Calculated properties

According to r2SCAN, harmonic, CoNiSb2 (P-3m1) (element: Sb) has a root-mean-square displacement of Sb along one axis at 298 K by r2SCAN of 0.069 Å.
According to r²SCAN, Os2BeSi (Fm-3m) has a density of 14.74 g/cm³, a cohesive energy of 6.48 eV/atom and a states at Fermi level of 0.50 per eV per atom.
According to r2SCAN+rVV10, CsLiSn2O3 (R-3c) has an energy of formation of -1.7 eV/atom.
According to HSE06, on the structure from r2SCAN+rVV10, Sr2ZnO2I2 (C2/m) has an electronic permittivity in HSE06 of 3.94.
According to r²SCAN, Li2InGe (Fm-3m) has a share of sunlight that a flat surface absorbs of 20 %, a plasmonic quality −ε1/ε2 at 633 nm of 1.58, a reflectance at 633 nm of 84 %, a transmittance of daylight through a film 10 nm thick of 18 %, a contrast of the reflectance between polarisations at 633 nm of 0 points and a ratio of the second-greatest to the greatest of the three principal plasma energies of 1.
According to HSE06, RhSbAs (P21/c) has a theoretical least direct gap of 0.75 eV. In the lab, it shows a band gap of 0.4 eV (ceramic, 300 to 500 K, thermal gap, approximate, resistivity vs temperature).
At the HSE06 level, RbMgHF2 (Pmma) shows a theoretical least direct gap of 5.81 eV.
According to r²SCAN, Li2MgCd (Fm-3m) has a net moment of 0.0 μB/atom.
At the r²SCAN level, Fe2Se3 (Cc) shows an energy of formation of -0.3 eV/atom.
According to r²SCAN, Na2PdO3 (C2/m) has a volume of 11 Å³/atom.
At the GGA-PBE level, Sc5Si3 (P63/mcm) shows an energy of formation of -0.8 eV/atom. Experiment gives it a formation enthalpy of -719.1 kJ/mol (solute-solvent drop calorimetry at 1473 K).
According to r²SCAN, Li2RhAl (Fm-3m) has a volume of 13 Å³/atom. Experiment gives Li2RhAl (F-43m) a volume of 13.57 Å³/atom (diffraction).